How well do first-principles methods describe K7SrBi2B15O30 (R32)?

Volume
- calculated, DFT (r2SCAN): 14.36 Å³/atom
- experiment: 14.09 Å³/atom (296 K, diffraction)